First-principles data

Crystal  Symmetry  System  Functional  Remark  Result  measured
CoNi3Si8  Pmmm, orthorhombic  -  DFT (PBEsol)  -  lattice constant a 3.794 Å; lattice constant b 5.341 Å; lattice constant c 7.583 Å; density 4.969 g/cm³; mean distance to the nearest neighbour 2.304 Å; shortest distance from Ni to its first shell of neighbours 2.312 Å  -
ordered Al0.5Ga1.5O3  Cm, monoclinic  +1.5% biaxial strain in the (001) plane, other dimensions held  DFT (PBEsol)  -  theoretical band gap 2.42 eV  Al0.5Ga1.5O3 (alloy, monoclinic beta, C2/m): band gap 5.15 eV (film, XPS energy loss onset)
MoSeTe  P6_3mc, hexagonal  +0.5% biaxial strain in the (0001) plane  PBE+D2  -  energy relative to the unstrained cell 0.663 meV/atom; mean in-plane stress, positive in tension 0.924 GPa  -
Li2SbNbO6  Amm2, orthorhombic  -  AM05  -  volume 14.7 Å³ per atom  -
K4BePAs  R3m, rhombohedral  -  GLLB-SC  doubtful  hole mass (harmonic mean over directions) 3.616 m_e  -
ordered Ge1.5Si1.5N4  Pm, monoclinic  -1.5% uniaxial strain along [100]  CHGNet 0.3.0 (machine-learned potential)  -  volume 11.6 Å³ per atom  -
ordered CaZr0.5Hf0.5O3  P4/mmm, tetragonal  -  DFT (PBE)  doubtful  hole mass (harmonic mean over directions) 1.329 m_e  -
PtZrSnSe6  -  two-dimensional crystal  DFT-LDA  -  ionization potential 5.81 eV  -
Mg3SiTe  Pmmm, orthorhombic  -  MACE-MPA-0 (machine-learned potential)  -  volume 27.0 Å³ per atom  -
Zn2InAl3O8  R-3m  -  mBJ  -  theoretical band gap 4.74 eV  -
TaWCN  P31m  -  DFT (r2SCAN)  doubtful: it includes the strain energy of another functional's geometry  formation energy -0.69 eV per atom  -
ordered Ga0.5Al0.5P0.5Sb0.5  P3m1, trigonal  +3% biaxial strain in the (0001) plane  r2SCAN+rVV10  -  energy relative to the unstrained cell 18.55 meV/atom; mean in-plane stress, positive in tension 3.897 GPa  -
Sn2HfGeAs4  Cm, monoclinic  -  DFT (PBE)  -  mean distance from the As site to its first shell of neighbours 2.620 Å  -
MoHfO4  Cmmm, orthorhombic  at 8 GPa  PW91  -  net magnetic moment 0.33 μB per atom  -
InAl2BP4  P3m1, trigonal  -  PBEsol+D3(BJ)  doubtful: the gap is so narrow that the bands may be crossed or inverted  theoretical smallest direct gap 0.104 eV  -
In2F  P-3m1, trigonal  -  DFT (PBEsol)  -  bulk modulus 46 GPa  -
51R-SiC  R3m  +1.5% uniaxial strain along [0001]  DFT (PBEsol)  -  mean electron effective mass 0.49 electron masses  unstrained SiC (alpha, wurtzite, P63mc): electron mass 0.6 m_e (300 K)
HfZr3O8  Amm2  +1% uniaxial strain along [100]  DFT (PBE)  doubtful  hole mass (harmonic mean over directions) 1.204 m_e  -
TiMoS4  -  two-dimensional crystal  DFT (r2SCAN)  doubtful: it includes the strain energy of another functional's geometry  formation energy -1.08 eV per atom  -
ordered Ga0.25Al0.75N  Cm, monoclinic  -2.25% biaxial strain in the (001) plane  MACE-MPA-0+D3(BJ) (machine-learned potential)  -  volume 10.4 Å³ per atom  -
Cu2PbGeS4  I-4  -2.4% biaxial strain in the (001) plane  DFT (r2SCAN)  -  hole mass (harmonic mean over directions) 0.843 m_e; energy relative to the unstrained cell 4.681 meV/atom; mean in-plane stress, positive in tension -1.482 GPa  -
tin selenide  -  two-dimensional crystal, +4.5% biaxial strain in its plane  SevenNet-l3i5 (machine-learned potential)  -  energy relative to the unstrained cell 18.74 meV/atom; mean in-plane stress, positive in tension 1.264 N/m  -
rock-salt PbTe  Fm-3m  -2% uniaxial strain along [001]  revPBE  -  energy relative to the unstrained cell 4.671 meV/atom; uniaxial stress, positive in tension -2.154 GPa  -
ScGa2AlO6  Cm, monoclinic  -  MACE-MPA-0+D3(BJ) (machine-learned potential)  -  formation energy -2.70 eV per atom  -
ZrSiC2  P6_3mc, hexagonal  -  DFT (PBEsol)  -  hole mass (harmonic mean over directions) 0.742 m_e  -
ordered Ti0.5Hf0.5Ge  Cmmm, orthorhombic  at 5 GPa  DFT (r2SCAN)  -  theoretical band gap 0.00 eV  -
rutile molybdenum dioxide  -  started as rutile  DFT (PBE)  -  largest spin moment on one atom 1.810 μB  -
ZrSi2O6  C222, orthorhombic  -1.2% biaxial strain in the (001) plane  DFT (PBEsol)  -  theoretical smallest direct gap 5.248 eV  -
ReAg  Cmmm, orthorhombic  -  PET-OMat-S (machine-learned potential)  without LO-TO splitting  highest zone-center phonon frequency 176 cm⁻¹  -
ordered AlSe0.625S0.375  P3m1, trigonal  -  r2SCAN+D3(BJ)  -  density 3.095 g/cm³; mean distance to the nearest neighbour 2.392 Å; lattice constant a 3.673 Å; lattice constant c 32.45 Å; mean distance from the Al site to its 4 nearest neighbours 2.438 Å  -
Ti3TaSi4  Pmmm, orthorhombic  -  PET-MAD-S 1.6 (machine-learned potential)  without LO-TO splitting  highest zone-center phonon frequency 408 cm⁻¹  -
orthorhombic Ag3Sn  -  -1.5% biaxial strain in the (001) plane  DFT (PBE)  -  volume 19.3 Å³ per atom  unstrained Ag3Sn (Pmmn): volume 18.49 Å³/atom (diffraction)